Simulation summary

Experiment gives MnI2 (P-3m1) a formation enthalpy of -248 kJ/mol, or -0.8568 eV/atom (298 K). PBEsol gives MnI2 (P-3m1) an E_f of -0.3 eV per atom.

When NiP2 (C2/c) is measured, the formation enthalpy is -129.3 kJ/mol (298 K, relative to white phosphorus). LAK predicts that monoclinic NiP2 (#15) has an E_f of -0.3 eV per atom.

LDA gives RbY(TeO3)2 (Pnma) an E_f of -2.1 eV per atom.

Measurements on MgCu2 (Fd-3m) find a formation enthalpy of -33.55 kJ/mol, or -0.1159 eV/atom (298 K). r2SCAN+D4 predicts that MgCu2 (#227) has an E_f of -0.1 eV per atom.

As measured, NbNi3 (Pmmn) has a formation enthalpy of -130 kJ/mol (give or take 0.049, by calorimetry). AM05 gives NbNi3 (#59) an E_f of -0.3 eV per atom.

Experiment gives FeF2 (P42/mnm) a formation enthalpy of -705.8 kJ/mol (rutile type, 298 K). revPBE+D3 gives rutile FeF2 (#136) (remark: D3 may have made this false) an E_f of -1.9 eV per atom.

When TaAl3 (I4/mmm) is measured, the formation enthalpy is -95.3 kJ/mol (298 K, Knudsen effusion mass spectrometry). vdW-DF-cx gives D022 TaAl3 an E_f of -0.3 eV per atom.

revTPSS predicts that Ru2Ge3 (#116) has an E_f of -0.4 eV per atom.

Experiment gives IrO2 (P42/mnm) a formation enthalpy of -243 kJ/mol (298 K, Barin thermochemical tables). r2SCAN+D4 predicts that IrO2 (P42/mnm) has an E_f of -1.0 eV per atom.

optB88-vdW gives orthorhombic InVO4 an E_f of -2.3 eV per atom.

Experimentally, CaC2 (I4/mmm) has a formation enthalpy of -0.217 eV/atom (298 K). LAK predicts that CaC2 (#139) has an E_f of -0.1 eV per atom.

Measurements on MnMoO4 (C2/m) find a formation enthalpy of -1192 kJ/mol (298 K). BEEF-vdW predicts that α-MnMoO4 (C2/m) has an E_f of -1.9 eV per atom.